| crystal | space group | case | functional | remark | result | experiment |
|---|---|---|---|---|---|---|
| TlVO₃ (thallium metavanadate) | Pbcm, No. 57 | O-site N (site 3 of 3), 1 out of 24 | DFT-r2SCAN | doubtful: it includes the strain energy of another functional's geometry | substitutional energy 4.94 eV | - |
| TaSe₂ (tantalum diselenide) | P6₃/mmc, No. 194 | - | PBE+D3(BJ) | - | a-axis lattice constant 3.422 Å; c lattice constant 12.67 Å; crystallographic density D_x 8.758 g/cm3; ⟨d_NN⟩ 2.595 Å; average interlayer distance d 6.335 Å | a = 3.43, c = 12.71 Å (2H), density 8.66 g/cm³ (2H) |
| ordered Ge₁.₅Si₁.₅N₄ | Cc, No. 9 | Ge-site In (site 1 of 3), 1 out of 6 | DFT-r2SCAN | doubtful: it includes the strain energy of another functional's geometry | substitutional energy 3.06 eV | - |
| BaCd2SbBi | P3m1 | (11-20) surface, 9.9 Å film | DFT-PBE | - | ⟨d_NN⟩ 3.032 Å; separation of the film's two opposite outermost atomic planes 8.055 Å; smallest interatomic separation 2.879 Å | - |
| Sc₂InAlN₄ | Pmm2, No. 25 | - | mBJ | doubtful | directionally averaged hole effective mass (harmonic mean) 0.644 m₀ | - |
| GeSiN2O | Cc | - | DFT-PBEsol | doubtful | average distance from Ge to its 4 nearest neighbors 1.813 Å | - |
| TiTaSi₂ | P6̄m2, No. 187 | neutral Ta monovacancy, 36 atoms per supercell | DFT-PBEsol | - | average DOS within approximately ±0.4 eV of the Fermi level 0.541 states/eV per atom | - |
| graphite (carbon) | P6₃/mmc, No. 194 | two-dimensional crystal, thickness of 2 layers | vdW-DF2 | doubtful | electron work function 4.54 eV | C (graphene, P63/mmc): work function 4.5 eV (monolayer, UPS) |
| ordered Ge₀.₂Si₀.₈ | C2/m, No. 12 | Ge-site As, 1 out of 6 | DFT-PBEsol | doubtful: it includes the strain energy of another functional's geometry | substitutional energy 0.47 eV | - |
| Ga₂Al₃P₃As₂ | Cm, No. 8 | neutral As antisite on the Ga site (next to 2 As and 2 P), 30-atom supercell, referenced to the pure elements | DFT-r2SCAN | doubtful: it includes the strain energy of another functional's geometry | E_f 2.57 eV | - |
| YMnAl | P4/nmm, No. 129 | (100) facet, t_film = 8.4 Å | DFT-r2SCAN | - | average DOS within approximately ±0.2 eV of the Fermi level 0.788 states/eV per atom; spin polarization near the Fermi level -18.55 %; maximum local spin moment 3.135 μB | - |
| In5GaSe6 | - | neutral Ga-on-Se antisite (site 5 of 6) in a sheet, 36-atom cell | DFT-PBEsol | doubtful | electron work function 4.95 eV | - |